Computed values

compound & space group & system & observed & functional & remark & result \\
\hline
tetragonal Pd5SeZn & P4/mmm & - & - & HSE & - & density of states within about 0.2 eV of the Fermi level 0.192 states/eV per atom \\
monoclinic CdGaInSe2Te2 & C2 & [001] axis strained by +2.4%, remaining dimensions unchanged & - & MACE-MPA-0 (machine-learned potential) & - & energy relative to the unstrained cell 2.208 meV/atom; uniaxial stress, positive in tension 0.889 GPa \\
CaSe3 & Pc & on the lattice of BaSe3 & - & rev-vdW-DF2 & - & calculated smallest direct gap 0.617 eV \\
orthorhombic AuW & Cmme & - & - & mBEEF & - & volume 16.1 Å³ per atom \\
monoclinic Nb10PbSn & C2/m & - & - & BEEF-vdW & - & volume 18.9 Å³ per atom \\
tetragonal CrH5Rb2 & P4/mmm & - & - & GGA-PBEsol & not the ground state & energy of formation -0.11 eV per atom \\
monoclinic Mg2MoSe8W & C2 & - & - & r2SCAN+rVV10 & - & density 5.385 g/cm³; mean distance to the nearest neighbour 2.444 Å; lattice constant a 7.423 Å; lattice constant b 15.61 Å; lattice constant c 6.227 Å; β of the conventional cell 124.8 ° \\
orthorhombic LuNO2Ti & I2_12_12_1 & - & - & MACE-MPA-0 (machine-learned potential) & - & lowest optical phonon at the zone centre (negative if imaginary) -94.22 cm⁻¹ \\
orthorhombic Al4N3P & Pmm2 & - & - & vdW-DF3-opt2 & - & density of states within about 0.2 eV of the Fermi level 0.071 states/eV per atom \\
tetragonal BaCuLaS4 & I4mm & - & - & GGA-PBEsol & - & elastic constant C33 126.9 GPa; elastic constant C44 34.29 GPa; Poisson's ratio (Hill average) 0.318; longitudinal speed of sound in a polycrystal 4.788 km/s; transverse speed of sound in a polycrystal 2.473 km/s; elastic Debye temperature 296.6 K \\
InAlB2P4 & Pmm2 & - & - & DFT-LDA & - & lowest optical phonon at the zone centre (negative if imaginary) 82.77 cm⁻¹ \\
Mg7Sn & P-6m2 & - & - & GGA-PBEsol & doubtful: the k-mesh, or the interpolation on it, may be too coarse & density of states within about 0.2 eV of the Fermi level 0.458 states/eV per atom \\
cubic AuNTi3 & Pm-3m & - & - & HSE & doubtful: the cells may be in different spin or electronic states, so their differences needn't come from the stated change & density of states within about 0.2 eV of the Fermi level 0.588 states/eV per atom; spin polarisation near the Fermi level 45.47 %; largest spin moment on one atom 0.127 μB \\
Nb2TiSiC4 & P3m1 & +2.4% uniaxial strain along [11-20] & - & r²SCAN & - & density of states within about 0.2 eV of the Fermi level 0.381 states/eV per atom; energy relative to the unstrained cell 3.268 meV/atom; uniaxial stress, positive in tension 3.222 GPa \\
orthorhombic Au2CoCuSn2 & Immm & +0.75% [100] uniaxial strain & - & PET-OMat-S (machine-learned potential) & not the ground state & energy relative to the unstrained cell 0.193 meV/atom; uniaxial stress, positive in tension 0.451 GPa \\
orthorhombic NiPtRu2 & Cmmm & - & - & HSE & without LO-TO splitting & top optical phonon 246 cm⁻¹ \\
cubic AlCuNiZr & F-43m & - & - & rSCAN & doubtful: it includes the strain energy of another functional's geometry & energy of formation -0.52 eV per atom \\
tetragonal GeIn4S3 & I4/mmm & - & - & HSE12 & - & volume 22.0 Å³ per atom \\
monoclinic AlGa2Sb4Sc & C2/m & - & - & r²SCAN & - & volume 24.4 Å³ per atom \\
hexagonal CsCuS & P6_3/mmc & - & - & r²SCAN & - & volume 25.4 Å³ per atom \\
orthorhombic BGa3In2N6 & Pmm2 & - & - & GGA-PBEsol & - & mean electron mass 0.13 electron masses \\
orthorhombic CGe7 & Pmm2 & - & - & PET-OMat-S (machine-learned potential) & - & energy of formation 0.26 eV per atom \\
hexagonal niobium monosulfide & P-6m2 & - & volume = 15.55 Å³/atom (diffraction) & vdW-DF-cx & - & volume 15.4 Å³ per atom \\
hexagonal C2InSnV4 & P-6m2 & - & - & DFT-LDA & - & calculated band gap 0.00 eV \\